First-principles data

Compound; Space group; System; Functional; Volume [Å3/atom]; observed
L10 FeNi; P4/mmm; -; LDA; 10.3; volume 11.49 Å³/atom (diffraction)
hexagonal PdSe; P63/mmc; +2% [0001] uniaxial strain; r²SCAN; 18.5; unstrained PdSe (P42/mbc): volume 19.50 Å³/atom (153 K, diffraction)
orthorhombic CSi3; Imm2; -; PBEsol; 14.7; -
tetragonal BiCoO3; P4mm; pressurized to 5 GPa; PBE; 11.4; -
γ-MoC; P-6m2; pressurized to 12 GPa; LDA; 9.7; -
InB4N5; R3m; -; PBEsol; 7.5; -
CoNiSi4; P4/mmm; +2% biaxial strain in the (001) plane; PET-MAD-S 1.6 (machine-learned potential); 12.9; -
CaO; -; pressurized to 8 GPa; rigid-ion Morse (force field); 12.9; CaO (Fm-3m) at ambient pressure: volume 13.97 Å³/atom (293 K, diffraction)